First-principles data

| Formula | Space group | Case | expt. | Theory | Remark | Result |
|---|---|---|---|---|---|---|
| Si3N4 | P63/m | at 20 GPa, started as P63 | Si3N4 (amorphous) at ambient pressure: band gap = 5.0 eV (stoichiometric) | GFN1-xTB (tight binding) | - | computed band gap 5.38 eV |
| Al2As2In3Sb3 | R3m, #160 | (0001)-plane biaxial strain: -2% | - | GGA-PBE | - | volume 30.2 Å³/atom |
| GaIn5P5Sb | P3m1, #156 | - | - | HSE | - | computed band gap 0.00 eV |
| O6Pb2SnZr | I4mm, #107 | - | - | PW91 | - | electron band mass 0.33 m_e |
| Ge2Sb2STe4 | R3m | - | - | rev-vdW-DF2 | - | volume 29.1 Å³/atom |
| ScFeGe | P-62m | +1.6% uniaxial strain along [0001] | unstrained ScFeGe (hexagonal Fe2P-type, P-62m): a = 6.532 Å (2 K, neutron powder diffraction) | GGA-PBE | - | lattice parameter along the a axis 6.450 angstrom; lattice parameter c 4.029 angstrom; ρ_calc 5.951 g cm⁻³; average nearest-neighbor distance ⟨d_NN⟩ 2.590 angstrom; shortest center-to-vertex distance in the Fe coordination polyhedron 2.484 angstrom; longest center-to-vertex distance in the Fe coordination polyhedron 2.570 angstrom |
| As2Ga2InP | P3m1, #156 | - | - | DFT-LDA | - | G_Hill 39.07 GPa; Young's modulus (Voigt–Reuss–Hill average) 99.01 GPa; stiffness matrix element C11 126.9 GPa; stiffness matrix element C12 43.83 GPa; stiffness matrix element C13 37.98 GPa; stiffness matrix element C33 144.6 GPa |
| ordered Ga0.5Al0.5P | P3m1, #156 | - | - | GGA-PBEsol | - | lattice parameter along the a axis 3.852 angstrom; lattice parameter c 6.339 angstrom; ρ_calc 3.235 g cm⁻³; average nearest-neighbor distance ⟨d_NN⟩ 2.362 angstrom; shortest center-to-vertex distance in the Ga coordination polyhedron 2.363 angstrom; longest center-to-vertex distance in the Ga coordination polyhedron 2.367 angstrom |
| GeLa2MoN4 | P-6m2, #187 | - | - | PET-MAD-S 1.6 (machine-learned potential) | - | enthalpy of formation -0.48 eV per atom |
| AlGa2InSb4 | P-4m2, #115 | (100)-plane biaxial strain: -1.5% | - | AM05 | - | volume 30.1 Å³/atom |
| filled skutterudite LaOs4P12 | Im-3, #204 | - | - | AM05 | doubtful: it includes the strain energy of another functional's geometry | enthalpy of formation -0.69 eV per atom |
| Ca2CdSb | Amm2, #38 | - | - | GGA-PBE | - | density of states within about 0.2 eV of the Fermi energy 0.288 states/eV per atom; ⟨v_F⟩ 4.816 10⁵ m/s |
| Cd2HgTe3 | Imm2, #44 | - | - | GGA-PBE | - | B_0 35 GPa |
| platinum ditelluride | - | 2D sheet, uniaxially strained by +1.5% along a shortest lattice vector | - | GGA-PBEsol | - | reciprocal of the direction-averaged inverse hole effective mass 0.459 m_e; elastic strain energy 1.962 meV atom⁻¹; uniaxial membrane stress (negative in compression) 0.940 N/m |
| Al3GaN4 | Pm-3m | - | Al3GaN4 (alloy, P63mc): band gap = 5.2 eV (film, doped, 295 K, photoluminescence) | GGA-PBE | - | computed smallest direct gap 2.032 eV |
| CSi3 | P3m1, #156 | - | - | PET-MAD-S 1.6 (machine-learned potential) | - | stiffness matrix element C44 70.74 GPa; ν (Hill average) 0.242; empirically predicted hardness H_V 10.73 GPa; longitudinal sound velocity v_l (polycrystalline) 8.718 km s⁻¹; polycrystalline shear wave velocity 5.085 km s⁻¹; Debye temperature Θ_D from the average sound velocity 687.9 K |